First-principles data

## GeSi3O8 [Immm], at 6 GPa
rigid-ion Morse (force field) results
lowest optical phonon frequency at Γ (imaginary shown as negative): 233.4 cm-1

## K2 O3 Sn1 [Pnma], +3% biaxial strain in the (100) plane
DFT-PBEsol results
unit cell dimension a: 5.704 angstrom
lattice constant b: 10.65 angstrom
length of lattice vector c: 7.184 angstrom
mass density: 3.729 g cm⁻³
mean distance to the closest neighbouring atom: 2.247 angstrom
shortest K nearest-neighbour distance: 2.716 angstrom
experiment: K2 O3 Sn1 (Pnma): a = 5.74, b = 10.34, c = 7.14 Å (diffraction, on the paper's own axes); unstrained K2 O3 Sn1 (Pnma): density 3.83 g/cm³ (X-ray density, X-ray diffraction)

## CuPt-ordered InGaSb2 [R3m], -2% uniaxial strain along [11-20]
DFT-PBEsol results
remark: without LO-TO splitting
highest phonon wavenumber at q = 0 (without LO–TO splitting): 207 cm-1

## Ga1 S1 Se1 Tl1 [P-6m2]
rVV10 results
formation enthalpy: -0.36 eV atom⁻¹